[PBEsol] NbNiSi in P4/nmm: atomic volume = 13.3 Å³/atom
[AM05] Cu3SbSe4 in I-42m, +1% uniaxial strain along [001]: atomic volume = 22.8 Å³/atom [experiment: unstrained Cu3SbSe4 (I-42m): volume = 22.59 Å³/atom (diffraction)]
[HSE06] HfMnAu6 in C2/m, #12, uniaxially strained by +2.4% along [010]: atomic volume = 17.7 Å³/atom
[BEEF-vdW] CoFeAl in I4mm: atomic volume = 12.0 Å³/atom